orthorhombic BaSr3Zn8Al2Sn6 (Fmm2) was studied in r2SCAN meta-GGA, where its volume equals 23.5 Å³/atom.
Within HSE06 hybrid DFT, orthorhombic Sr2PtH6 (Cmce) is found to have a volume of 12.2 Å³/atom.
monoclinic RuRhCrFeP4 (Pm) was studied in MACE-MPA-0 (machine-learned potential), where its volume equals 12.8 Å³/atom.
hexagonal ScCuGe (P-62m) was studied in r2SCAN meta-GGA, where its volume equals 16.1 Å³/atom.
Within r2SCAN meta-GGA, monoclinic Ca2Ag7AuP4 (Pm) is found to have a volume of 18.7 Å³/atom.
Within PET-OMat-S (machine-learned potential), trigonal TaTiMoAl8Ni (P3m1) is found to have a volume of 15.1 Å³/atom.
monoclinic SrFeO2Cl (C2/m) was studied in GGA-PBEsol (remark: not the ground state), where its volume equals 17.3 Å³/atom.
Within HSE06 hybrid DFT, monoclinic La4AlIn3Se8 (Cm) is found to have a volume of 26.1 Å³/atom.
Within PET-OMat-S (machine-learned potential), hexagonal MnAl5 (P-62m) is found to have a volume of 14.4 Å³/atom.
Within r2SCAN+rVV10, triclinic Hf2ZrSnSe3S5 (P1) is found to have a volume of 24.4 Å³/atom.
Within PET-OMAD-S+D3(BJ) (machine-learned potential), monoclinic In2S3 (Cm) is found to have a volume of 21.0 Å³/atom. When In2S3 (R-3c) is measured, the volume is 21.83 Å³/atom (diffraction).
monoclinic Zr4Ta2Si3C2 (C2) was studied in HSE06 hybrid DFT, where its volume equals 16.9 Å³/atom.
Within PET-MAD-S 1.6 (machine-learned potential), cubic LiF (Fm-3m) is found to have a volume of 8.0 Å³/atom. In the lab, it shows a volume of 8.17 Å³/atom (diffraction).
triclinic Ba4Sn3GeO12 (P1) was studied in HSE06 hybrid DFT, where its volume equals 18.4 Å³/atom.
Within r2SCAN meta-GGA, tetragonal ordered Ta0.25Nb0.75W (I4mm) is found to have a volume of 16.9 Å³/atom.
monoclinic Zr5Ta3C4 (Cm) was studied in HSE12s, where its volume equals 15.7 Å³/atom.
Within GGA-PBEsol, tetragonal CaMnAsH (P4/nmm) is found to have a volume of 14.6 Å³/atom.
tetragonal Ba2CuAu4Sb3 (P-4m2) was studied in r2SCAN meta-GGA, where its volume equals 25.3 Å³/atom.
tetragonal Fe2Rh3Au3Al4 (I4/mmm) was studied in MACE-MPA-0 (machine-learned potential) (remark: doubtful: it relaxed to a cell whose proportions differ from the given one's by over 8%), where its volume equals 14.6 Å³/atom.
Within rev-vdW-DF2, orthorhombic Cu2SiGeO6 (Pmm2) is found to have a volume of 12.0 Å³/atom.
Within Stillinger-Weber (force field), monoclinic Cd10S2Te3Se5 (Pm) is found to have a volume of 28.9 Å³/atom.
Within MACE-MPA-0 (machine-learned potential), orthorhombic BaPtZn3 (Cmc21) is found to have a volume of 22.5 Å³/atom.
Within TM, tetragonal TaPt8 (I4/mmm) is found to have a volume of 15.2 Å³/atom.
rock-salt SrS (Fm-3m) was studied in GGA-PBEsol, where its volume equals 26.7 Å³/atom. When it is measured, the volume is 27.14 Å³/atom (diffraction).